Calculated properties

compound	space group	system	expt.	method	result
Mn2P2O7	P2_1/c	-	-	PBEsol	m_h* (harmonic average over directions) 1.606 m0; largest local magnetic moment (spin contribution) 4.510 Bohr magnetons
CaCoNiGe2	I-4m2	-3% equibiaxial strain in (001)	-	r²SCAN	magnetization M 0.18 Bohr magnetons per atom
MgNi2O3	C2/m	-	-	r²SCAN	mean atomic volume 9.2 Å3/atom
Cd5HgSSe5	P3m1	-	-	Stillinger-Weber (force field)	lowest zone-center optical phonon frequency (negative if imaginary) 31.88 cm^-1
ScTiCu	P-62m	-	-	PBEsol	formation energy from the elements -0.06 eV/atom
ordered Hf0.5Ti1.5Sn	P-3m1	ordered, space group P-3m1, 57% unlike pairs	-	r²SCAN	energy per atom referenced to the P-6m2 atomic arrangement -70.34 meV per atom
CrMo2Mn6Si3	C2/m	-	-	r²SCAN	DOS within ~0.4 eV of E_F 0.607 states/eV per atom
AlB2	P6/mmm	+1% uniaxial strain parallel to [11-20]	-	HSE12s	calculated E_g 0.00 eV
NpSbSe	P4/nmm	-	-	r²SCAN	magnetization M 1.33 Bohr magnetons per atom
Sb3AsS3	R-3m	-0.75% equibiaxial strain in (0001)	-	r2SCAN+D3(BJ)	mean atomic volume 24.9 Å3/atom
CdBiO2F	P2_1/m	-	-	vdW-DF2	mean atomic volume 18.6 Å3/atom
RbLiSiF6	P312	-	-	r²SCAN	electron effective mass m* 0.64 m0
HBr phase III	-	-2.4% equibiaxial strain in (001)	HBr (Cmc21): a = 6.12, b = 5.44, c = 5.614 Å (diffraction, on the paper's own axes); unstrained HBr (cubic, Fm-3m): density 2.78 g/cm³ (100 K)	r2SCAN+D3(BJ)	b lattice parameter 5.118 Å; density ρ 3.161 g/cm3; mean NN distance 1.450 Å; shortest Br–neighbor distance in the first coordination shell 1.450 Å; longest Br–neighbour distance in the first coordination sphere 1.450 Å; relative change in the (001) interplanar spacing 1.588 %
TiO	Fm-3m	-	-	PBEsol	calculated E_g 0.00 eV
NiS2F2	C2/m	-	-	r2SCAN+rVV10	magnetization M 0.36 Bohr magnetons per atom
CaLaInSn	Amm2	-	-	LDA	DOS within ~0.2 eV of E_F 0.600 states/eV per atom; Fermi velocity averaged over the Fermi surface 3.138 10⁵ m/s